Computed values

* Cd3Be2SSe4 (R3m): PBEsol mean electron mass 0.13 m_e
* HfZr3Zn2Al6 (R3m): r²SCAN density 6.019 g/cm³, mean distance to the nearest neighbour 2.760 Å, lattice constant a 5.291 Å, lattice constant c 25.42 Å, mean distance from the Zr site to its 16 nearest neighbours 3.118 Å
* triclinic ReWCr10 (P-1, triclinic): HSE06 energy of formation 0.87 eV/atom
* monoclinic CsCdInP2 (C2/m, monoclinic): r2SCAN+D3(BJ) calculated smallest direct gap 0.945 eV
* triclinic ordered Ag2Si0.5Ge0.5S3 (P1, triclinic): HSE06 calculated band gap 2.02 eV
* cubic PoSe3 (Im-3m, cubic): PET-MAD-S 1.6 (machine-learned potential) volume 26.0 Å³/atom
* hexagonal ordered Hf0.25Zr0.75P (P-6m2, hexagonal): r²SCAN energy of formation -1.53 eV/atom
* rhombohedral Ti2HfVN4 (R3m, rhombohedral), biaxial ε_∥ = -1.5%, (0001) plane: mBEEF volume 9.6 Å³/atom
* monoclinic ordered Y2Sn0.5Ge0.5Se (P2/m, monoclinic): r²SCAN density of states within about 0.2 eV of the Fermi level 0.206 states/eV per atom
* trigonal Ba3Ga3Si2SbO14 (P321, trigonal): GW (G₀W₀@r2SCAN) calculated smallest direct gap 6.135 eV, median energy of the optical transitions 13.31 eV
* tetragonal MoCo4Al5 (P4/mmm, tetragonal): PBEsol lowest optical phonon at the zone centre (negative if imaginary) 99.07 cm⁻¹
* tetragonal Nb3Si2 (P4/mbm, tetragonal): PBEsol density of states within about 0.2 eV of the Fermi level 0.699 states/eV per atom, shear modulus (Hill average) 119.6 GPa, Young's modulus (Hill average) 300.6 GPa, elastic constant C11 364.4 GPa, elastic constant C12 141.2 GPa, elastic constant C13 135.8 GPa
* monoclinic Ta2Se3 (P2_1/m, monoclinic), biaxial ε_∥ = +1.5%, (100) plane: r²SCAN longest distance from Se to its first shell of neighbours 3.142 Å, strain normal to the (100) plane -0.782 %
* tetragonal TaMnIr2 (P4/mmm, tetragonal), parallel spin configuration: OFR2 volume 14.3 Å³/atom
* rhombohedral AuSn2Bi (R-3m, rhombohedral): PBEsol volume 27.1 Å³/atom
* Sc4SiTe3 (Pm-3m): HSE06 density of states within about 0.2 eV of the Fermi level 0.294 states/eV per atom
* rhombohedral Zr6CSn (R-3, rhombohedral): PBEsol density of states within about 0.2 eV of the Fermi level 0.965 states/eV per atom, shear modulus (Hill average) 48.29 GPa, Young's modulus (Hill average) 126.5 GPa, elastic constant C11 170.7 GPa, elastic constant C12 70.06 GPa, elastic constant C13 80.82 GPa
* Co3GeSi (Cmcm), -2.4% biaxial strain in the (001) plane: AM05 calculated band gap 0.00 eV
* Xe (P63/mmc): SG4 hole mass (harmonic mean over directions) 2.347 m_e
* C16H14IN3S2 (P1), at 4.5 GPa: HSE06+D3(BJ) mean electron mass 2.19 m_e
* hexagonal ScPdGa (P-62m, hexagonal): HSE06 density of states within about 0.2 eV of the Fermi level 0.410 states/eV per atom
* rhombohedral LiSbSe2 (R-3m, rhombohedral): revPBE0 calculated smallest direct gap 1.875 eV
* wurtzstannite Cu2HgGeS4, 4 GPa: HSE06 lattice constant a 7.614 Å, lattice constant b 6.459 Å, lattice constant c 6.246 Å, density 5.715 g/cm³, mean distance to the nearest neighbour 2.263 Å, shortest distance from Ge to its first shell of neighbours 2.208 Å; vs observed: Cu2HgGeS4 (Pmn21): a = 7.688, b = 6.556, c = 6.314 Å (X-ray powder diffraction, on the paper's own axes); Cu2HgGeS4 (high-temperature orthorhombic, Pmn21) at ambient pressure: density 5.5185 g/cm³ (calculated from X-ray cell)
* cubic K2BiRuO6 (Fm-3m, cubic), keeping the K2NbRuO6 lattice: r²SCAN bulk modulus 195 GPa